BeZn2O3 [Imm2]
functional: DFT (PBEsol)
enthalpy of formation: -1.86 eV/atom

BeCd2Te3 [P3m1], +1.2% biaxial strain in the (0001) plane
functional: HSE06 hybrid DFT
calculated minimum vertical band gap: 1.924 eV

HfAgNiAl [P6$_3$mc, No. 186]
functional: DFT (PBEsol)
volume per atom: 15.9 A^3/atom

Na2LiTlI4 [Cmmm], +1% biaxial strain in the (010) plane, other dimensions held
functional: DFT (PBEsol)
static dielectric constant ε$_0$: 14.3

Ga$_2$SiS [I$\bar{4}$2d, No. 122], uniaxially strained by +1% along [100]
functional: HSE06 hybrid DFT
calculated minimum vertical band gap: 2.146 eV
E$_{strain}$: 0.475 meV per atom
σ$_{uniaxial}$ (tensile > 0): 0.708 GPa

B$_6$Ge [R$\bar{3}$m, No. 166]
functional: HSE06 hybrid DFT
volume per atom: 9.5 A^3/atom

Li$_2$Tl$_2$STe$_2$Se [C2, No. 5]
functional: MACE-MPA-0+D3(BJ) (machine-learned potential)
bulk modulus B$_0$: 31 GPa

P2Se5 [Fdd2]
functional: TASK
conduction-band effective mass: 0.84 mₑ

VPbO2 [R-3m]
functional: r2SCAN meta-GGA
remark: doubtful: the cells may be in different spin or electronic states, so their differences needn't come from the stated change
wavenumber of the lowest-lying optical phonon at the Brillouin zone centre (negative if imaginary): 31.08 1/cm

Hf$_2$ZrN [Immm, No. 71]
functional: HSE06 hybrid DFT
volume per atom: 17.7 A^3/atom

CsHSe [Ama2, No. 40]
functional: MGGAC
conduction-band effective mass: 0.56 mₑ

sulfur [Cmme, No. 67]
functional: PET-OMAD-S+D3(BJ) (machine-learned potential)
remark: without LO-TO splitting
ω$_{max}$(Γ): 699 1/cm
measured: S (Fddd): highest zone-centre phonon = 476.8 cm⁻¹ (vibrational spectroscopy below 20 K)

PNO [Cc, No. 9], -1.5% isotropic strain within the (001) plane
functional: DFT (PBEsol)
wavenumber of the lowest-lying optical phonon at the Brillouin zone centre (negative if imaginary): 216.7 1/cm
average κ$_L$ at 300 K: 47.30 W m⁻¹ K⁻¹
orientation-averaged phonon thermal conductivity at 300 K for isotopically pure material: 47.35 W m⁻¹ K⁻¹

YRhInGa$_4$ [P4/mmm, No. 123]
functional: MS1
N(E) within ~0.2 eV of E$_F$: 0.268 states/eV per atom

Ga$_5$P$_4$Sb [Cm, No. 8]
functional: r2SCAN meta-GGA
calculated minimum vertical band gap: 1.169 eV

TiRhAs [F$\bar{4}$3m, No. 216]
functional: PET-OMAD-S+D3(BJ) (machine-learned potential)
wavenumber of the lowest-lying optical phonon at the Brillouin zone centre (negative if imaginary): 225.9 1/cm

LiSePS [Pm, No. 6]
functional: PET-OMAD-S (machine-learned potential)
enthalpy of formation: -0.61 eV/atom

TaNb5C6 [P-6]
functional: r2SCAN meta-GGA
theoretical density: 8.131 g/cm³
mean nearest-neighbor separation: 2.166 Å
a: 5.313 Å
cell length c: 5.995 Å
average distance from Ta to its 3 nearest neighbors: 2.191 Å
average distance from Nb to its 3 nearest neighbors: 2.184 Å

La$_2$InSi [Amm2, No. 38]
functional: r2SCAN meta-GGA
N(E) within ~0.2 eV of E$_F$: 0.939 states/eV per atom
Fermi-surface average of v$_F$: 2.390 10⁵ m/s
direction-averaged Drude plasma frequency: 2.639 eV
directionally averaged resistivity–mean free path product: 20.84 10⁻¹⁶ Ω m²

W3Ta2C5 [P-6m2]
functional: DFT-LDA
N(E) within ~0.2 eV of E$_F$: 0.423 states/eV per atom

BaCu4As2 [Cmmm], at 5 GPa
functional: DFT (PBEsol)
remark: without LO-TO splitting
ω$_{max}$(Γ): 272 1/cm

CuGaSn [F$\bar{4}$3m, No. 216]
functional: HSE03
calculated bandgap energy: 0.00 eV

Cs$_2$NaRhI$_4$Br$_2$ [C2/m, No. 12], lattice fixed to that of Rb$_2$NaRhI$_4$Br$_2$
functional: r2SCAN+D3(BJ)
wavenumber of the lowest-lying optical phonon at the Brillouin zone centre (negative if imaginary): 26.57 1/cm
average high-frequency dielectric constant: 4.144
isotropically averaged refractive index n(λ → ∞): 2.036

PtAgCu [P3m1, No. 156]
functional: HSE06 hybrid DFT
volume per atom: 14.9 A^3/atom